Crystal & Symmetry & System & Functional & Remark & Result & measured \\
\hline
Mn3Sn & P63/mmc & +1% biaxial strain in the (0001) plane & PBE & - & largest atomic spin magnetic moment 1.836 μ_B & unstrained Mn3Sn (P63/mmc): ordered moment 3 μB (for Mn, by neutron diffraction) \\
Ca7FePt2O12 & R32 & - & r²SCAN & - & largest atomic spin magnetic moment 3.600 μ_B & - \\
LiMnNbO4 & P4322, No. 95 & - & HSE03 & not the ground state & largest atomic spin magnetic moment 4.137 μ_B & - \\
MnPdP2O7 & C2/c & - & PBE+U & - & largest atomic spin magnetic moment 4.650 μ_B & - \\
Ba2MnO6Ti & P4/mmm, No. 123 & - & PBE & not the ground state & largest atomic spin magnetic moment 2.622 μ_B & - \\
AlBi2FeO6 & R3, No. 146 & uniaxial ε_[0001] = +3%, ε_⊥ = 0 & PBEsol & not the ground state & largest atomic spin magnetic moment 3.947 μ_B; ΔE vs. the undeformed cell 4.856 meV/atom; stress along the uniaxial loading direction (positive for tension) 4.756 GPa & - \\
AgCuCoSn & F-43m & at 5 GPa & r²SCAN & doubtful & largest atomic spin magnetic moment 1.573 μ_B & - \\
Fe3O6Se & P-1, No. 2 & - & r²SCAN & - & largest atomic spin magnetic moment 3.740 μ_B & - \\
cubic LaCoO3 & Pm-3m & - & PBE & doubtful & largest atomic spin magnetic moment 1.279 μ_B & - \\
AlCr2O6V & R3, No. 146 & (0001) plane strained biaxially by -1% & HSEsol & not the ground state & largest atomic spin magnetic moment 2.483 μ_B & - \\
MnZnCl2Br2 & C2/m & on the lattice of MnNiCl2Br2 & r2SCAN0 & - & largest atomic spin magnetic moment 4.524 μ_B & - \\
Mo2ReS8Ti & P3m1, No. 156 & - & PBE+D3(BJ) & - & largest atomic spin magnetic moment 0.474 μ_B & - \\
NaLiTiCoO4 & Cm & - & PBE & - & largest atomic spin magnetic moment 2.541 μ_B & - \\
Li2FeTe2 & P-4m2 & spins alternating (100) planes & PBE & - & largest atomic spin magnetic moment 3.150 μ_B; energy relative to the ferromagnetically initialized state -54.58 meV per Fe atom & - \\
Fe10GdNb2 & Immm, No. 71 & - & PBE+U & - & largest atomic spin magnetic moment 7.040 μ_B & - \\
chromium sulfide bromide & - & 2D sheet & PBE+U & - & largest atomic spin magnetic moment 2.976 μ_B & - \\
C6Fe20In3 & Fm-3m, No. 225 & - & PBE & - & largest atomic spin magnetic moment 2.310 μ_B & - \\
MnSiN2 & Pna21 & +1% biaxial strain in the (010) plane & RPBE & - & largest atomic spin magnetic moment 3.714 μ_B & - \\
FeO3Sb & R3c, No. 161 & - & PBEsol & - & largest atomic spin magnetic moment 3.625 μ_B & - \\
Co4Al3C2 & P4/mmm & - & PBE & - & largest atomic spin magnetic moment 0.290 μ_B & - \\
copper manganese tin selenide & Fmm2, No. 42 & - & HSE06 & - & largest atomic spin magnetic moment 4.438 μ_B & - \\
Fe11GdW & Imm2, No. 44 & - & PBE+U & - & largest atomic spin magnetic moment 7.050 μ_B & - \\
Sr3FeMoO7 & I4mm & - & r²SCAN & - & largest atomic spin magnetic moment 3.970 μ_B & - \\
Mn2SiO4 & Fd-3m & - & LDA & not the ground state & largest atomic spin magnetic moment 4.230 μ_B & Mn2SiO4 (tephroite, Pnma): ordered moment 4.33 μB (single crystal, for Mn, 20 K, M2 site, antiferromagnetic component, in applied magnetic field, polarized neutron diffraction) \\